First-principles data

TlCuO (space group No. 63) was studied in LDA, where its atomic volume equals 16 Å³/atom. InGaN2 (space group P3m1) was studied in PET-OMAD-S (machine-learned potential), where its c44 equals 55.57 GPa, its isotropic Poisson ratio (VRH) equals 0.305, its HV (empirical estimate) equals 10.12 GPa, its speed of sound (longitudinal, polycrystalline) equals 6.032 km s⁻¹, its transverse sound velocity vt of the polycrystalline aggregate equals 3.195 km s⁻¹ and its elastic-constant Debye temperature TD equals 447.2 K. Within PBE+U, CuGaOTe (space group No. 156) (under an applied pressure of 4.5 GPa) is found to have an electronic density of states near the Fermi level (within about 0.2 eV) of 0.421 states/eV per atom and a mean Fermi speed of 4.919 10⁵ m/s. ordered Ga0.5Al0.5P (space group No. 115) (uniaxial strain ε = +1.5% along [100]) was studied in PBE, where its c equals 5.465 angstrom, its ρ_calc equals 3.128 g cm⁻³, its average nearest-neighbor distance ⟨dNN⟩ equals 2.386 angstrom, its minimum first-shell coordination distance d_min of Ga equals 2.390 angstrom and its longest Ga–neighbour distance in the first coordination sphere equals 2.402 angstrom. Within r2SCAN, Ge3SnS2Te2 (space group No. 123) is found to have a lattice parameter a of 4.147 angstrom, a c of 11.61 angstrom, a ρ_calc of 5.455 g cm⁻³, an average nearest-neighbor distance ⟨dNN⟩ of 2.859 angstrom, a minimum first-shell coordination distance d_min of Te of 2.851 angstrom and a longest Te–neighbour distance in the first coordination sphere of 2.954 angstrom. Within PBE, KNaSbNbO6 (space group No. 216) is found to have a static εr of 37. akimotoite (MgSiO3) (space group R-3) (+2% uniaxial strain along [0001]) was studied in PBEsol, where its atomic volume equals 9 Å³/atom. Experimentally, unstrained MgSiO3 (R-3) has a volume of 8.75 Å³/atom (diffraction). Mg2ZnO3 (space group No. 71) (biaxially strained by +1.5% in the (001) plane) was studied in PBEsol (remark: doubtful), where its mh* (harmonic average over directions) equals 2.422 m₀.